DFT results

| Formula | Space group | Functional | Remark | Result | lab value |
|---|---|---|---|---|---|
| Sr(AsF6)2 | I-42d | DFT-r2SCAN | - | maximum phonon frequency 765 cm^-1; ωLO,max at Γ 765 cm^-1; centroid of the phonon DOS 331 cm^-1; θD (from mean phonon frequency) 635 K; width of the widest forbidden frequency range between phonon bands 115 cm^-1; zero-point energy (ZPE) 61.6 meV atom⁻¹ | - |
| MgNiSi2O6 | C2/c | r²SCAN+U | - | maximum phonon frequency 1137 cm^-1; ωLO,max at Γ 1123 cm^-1; centroid of the phonon DOS 488 cm^-1; θD (from mean phonon frequency) 936 K; width of the widest forbidden frequency range between phonon bands 83 cm^-1; zero-point energy (ZPE) 90.7 meV atom⁻¹ | - |
| MnCo5Ga4 | P4/mmm | DFT-r2SCAN | - | maximum phonon frequency 304 cm^-1; centroid of the phonon DOS 201 cm^-1; θD (from mean phonon frequency) 386 K; width of the widest forbidden frequency range between phonon bands 0 cm^-1; zero-point energy (ZPE) 37.4 meV atom⁻¹; isochoric specific heat capacity (298 K) 0.365 J/(g K) | - |
| La4AgO7 | C2/m | DFT-r2SCAN | has imaginary modes; may be too low, without LO-TO splitting | maximum phonon frequency 601 cm^-1 | - |
| Pt8In2As | P4/mmm | DFT-r2SCAN | - | maximum phonon frequency 236 cm^-1; centroid of the phonon DOS 119 cm^-1; θD (from mean phonon frequency) 228 K; width of the widest forbidden frequency range between phonon bands 15 cm^-1; zero-point energy (ZPE) 22.1 meV atom⁻¹; isochoric specific heat capacity (298 K) 0.143 J/(g K) | - |
| YGaSi | Imma | DFT-r2SCAN | - | maximum phonon frequency 440 cm^-1; centroid of the phonon DOS 197 cm^-1; θD (from mean phonon frequency) 378 K; width of the widest forbidden frequency range between phonon bands 59 cm^-1; zero-point energy (ZPE) 36.7 meV atom⁻¹; isochoric specific heat capacity (298 K) 0.366 J/(g K) | - |
| Fe(SeO4)F | P-1 | r²SCAN+U | - | maximum phonon frequency 958 cm^-1; ωLO,max at Γ 955 cm^-1; centroid of the phonon DOS 387 cm^-1; θD (from mean phonon frequency) 742 K; width of the widest forbidden frequency range between phonon bands 280 cm^-1; zero-point energy (ZPE) 71.9 meV atom⁻¹ | - |
| Mg2Al2Se5 | P-3m1 | r²SCAN+rVV10 | - | maximum phonon frequency 480 cm^-1; centroid of the phonon DOS 196 cm^-1; θD (from mean phonon frequency) 376 K; width of the widest forbidden frequency range between phonon bands 50 cm^-1; zero-point energy (ZPE) 36.5 meV atom⁻¹; isochoric specific heat capacity (298 K) 0.413 J/(g K) | - |
| InTe | R-3m | r²SCAN+rVV10 | - | maximum phonon frequency 207 cm^-1; centroid of the phonon DOS 106 cm^-1; θD (from mean phonon frequency) 204 K; width of the widest forbidden frequency range between phonon bands 36 cm^-1; zero-point energy (ZPE) 19.8 meV atom⁻¹; isochoric specific heat capacity (298 K) 0.200 J/(g K) | InTe (I4/mcm): Debye temperature = 169 K (single crystal, calorimetric, T^3 term of the specific heat) |
| Zn2In2S5 | R3m | r²SCAN+rVV10 | - | maximum phonon frequency 409 cm^-1; ωLO,max at Γ 409 cm^-1 | - |
| Sr2InIrO6 | C2/m | DFT-r2SCAN | has imaginary modes; may be too low, without LO-TO splitting | maximum phonon frequency 762 cm^-1 | - |
| Rb2BaPt2(CN)8 | P4/mmm | DFT-r2SCAN | - | maximum phonon frequency 2230 cm^-1; centroid of the phonon DOS 496 cm^-1; θD (from mean phonon frequency) 952 K; width of the widest forbidden frequency range between phonon bands 1649 cm^-1; zero-point energy (ZPE) 92.3 meV atom⁻¹; isochoric specific heat capacity (298 K) 0.430 J/(g K) | - |
| TaVO5 | P21/c | DFT-r2SCAN | - | maximum phonon frequency 1070 cm^-1; ωLO,max at Γ 1070 cm^-1; centroid of the phonon DOS 387 cm^-1; θD (from mean phonon frequency) 743 K; width of the widest forbidden frequency range between phonon bands 186 cm^-1; zero-point energy (ZPE) 72.0 meV atom⁻¹ | - |
| CsAs3O8 | C2/c | DFT-r2SCAN | - | maximum phonon frequency 895 cm^-1; ωLO,max at Γ 895 cm^-1; centroid of the phonon DOS 416 cm^-1; θD (from mean phonon frequency) 798 K; width of the widest forbidden frequency range between phonon bands 29 cm^-1; zero-point energy (ZPE) 77.4 meV atom⁻¹ | - |
| Sr2ZnBiAs | P2_1/m | r²SCAN+rVV10 | - | maximum phonon frequency 277 cm^-1; ωLO,max at Γ 277 cm^-1; centroid of the phonon DOS 111 cm^-1; θD (from mean phonon frequency) 213 K; width of the widest forbidden frequency range between phonon bands 77 cm^-1; zero-point energy (ZPE) 20.7 meV atom⁻¹ | - |
| LaP5O14 | P2_1/c | DFT-r2SCAN | - | maximum phonon frequency 1390 cm^-1; ωLO,max at Γ 1390 cm^-1; centroid of the phonon DOS 534 cm^-1; θD (from mean phonon frequency) 1025 K; width of the widest forbidden frequency range between phonon bands 144 cm^-1; zero-point energy (ZPE) 99.4 meV atom⁻¹ | - |